Calculated properties

formula	space group	system	method	remark	result	experiment
Cd3 S2 Se1	Cm	-	PBEsol	-	mean atomic volume 25.9 A^3/atom	-
ordered Ge0.75Si0.25	P-4m2	uniaxial strain ∥ [100]: -1.5%	PBE	-	lowest zone-center optical phonon frequency (negative if imaginary) 84.75 1/cm	-
Ba4 Ga1 O8 Ta1	C2/m	uniaxial strain ∥ [100]: +1.2%	HSE06@PBE	-	computed Eg (direct) 5.004 eV	-
Se	Pm-3m	external pressure of 1 GPa	PBE	-	mean density of states in a window of roughly ±0.2 eV centred on EF 0.503 states/eV per atom; mean Fermi velocity ⟨vF⟩ 15.79 10⁵ m/s; ΔH relative to C2/m 7.85 meV atom⁻¹	-
RuCo2NiSi8	Cm	at 12 GPa	PBEsol	-	mean atomic volume 12.5 A^3/atom	-
ordered CdS0.5Se0.5	P4/mmm	-	r2SCAN	-	mean atomic volume 21.6 A^3/atom	-
Rb2PdC2	P-3m1	+1.5% biaxial strain in the (0001) plane	PBE	-	lowest zone-center optical phonon frequency (negative if imaginary) 35.92 1/cm; one-third of the trace of the high-frequency dielectric tensor 5.069; static refractive index n(0) averaged over directions 2.252	-
rutile VO2	P42/mnm	-2.4% isotropic strain within the (001) plane	MACE-MPA-0 (machine-learned potential)	doubtful: it relaxed to a cell whose proportions differ from the given one's by over 8%	elastic strain energy 11.20 meV atom⁻¹; average in-plane stress (σxx + σyy)/2 (tensile > 0) -7.540 GPa	-
ordered Ge0.25Si0.75	Fmm2	-1% isotropic strain within the (100) plane	PBE	-	d_max from Ge to its first coordination shell 2.441 Å; out-of-plane strain ε⊥ for the (100) orientation 0.478 %	-
wurtzite CdS	P63mc	+2% uniaxial strain along [11-20]	Stillinger-Weber (force field)	without LO-TO splitting	ω_max(Γ) 381 1/cm	CdS (F-43m): highest zone-centre phonon = 246 cm⁻¹ (film, 4.1 nm, 100 K, in situ resonant Raman)
BaAlSi	P-6m2	-0.5% biaxial strain in the (0001) plane	AM05	-	mean density of states in a window of roughly ±0.2 eV centred on EF 0.573 states/eV per atom; mean Fermi velocity ⟨vF⟩ 4.224 10⁵ m/s; elastic strain energy 0.626 meV atom⁻¹; average in-plane stress (σxx + σyy)/2 (tensile > 0) -0.728 GPa	-
Co1 Ge1 Pd3 Si3	Pm	external pressure of 4 GPa	PBEsol	-	computed electronic band gap 0.00 eV	-
NaCl-type TlI	-	+0.5% isotropic strain within the (001) plane	PET-OMat-S (machine-learned potential)	-	elastic strain energy 0.241 meV atom⁻¹; average in-plane stress (σxx + σyy)/2 (tensile > 0) 0.169 GPa	-
ordered In0.5Ga0.5Sb0.5As0.5	Cm	-	r2SCAN+D3(BJ)	-	heat of formation -0.27 eV per atom	-
LuGaAl2O6	C2/m	-	PBEsol	-	heat of formation -2.83 eV per atom	-
Ga6 S3 Se2 Te1	-	ultrathin sheet	r2SCAN+D3(BJ)	doubtful	EA 3.95 eV	-
YFeO3	P63/mmc	+4.5% biaxial strain in the (0001) plane	LDA	not the ground state	magnetization M 0.69 Bohr magnetons per atom	-
Ca1 Fe2 La1 O6	Fm-3m	-	PBE	-	heat of formation -2.19 eV per atom	-
ZnIn2	I4/mcm	+1.6% uniaxial strain along [001]	PET-MAD-S 1.6 (machine-learned potential)	-	mean atomic volume 21.9 A^3/atom	-
Hf1 Mg1 Si1	P63/mmc	-	PBE	-	mean density of states in a window of roughly ±0.2 eV centred on EF 0.657 states/eV per atom	-
S2 Ta1	-	ultrathin sheet, ε_biax = -1.2% in plane	PET-OMAD-S (machine-learned potential)	without LO-TO splitting	ω_max(Γ) 387 1/cm	-
In3 Li5 O4	C2/m	-	SevenNet-0 (machine-learned potential)	-	mean atomic volume 15.3 A^3/atom	-
Mo2 Ni1	Fm-3m	-	LDA	-	heat of formation 0.68 eV per atom	-
ordered Mg0.5Cd0.25Zn0.25Se	Pm	-	PBEsol	-	εs 9.0	-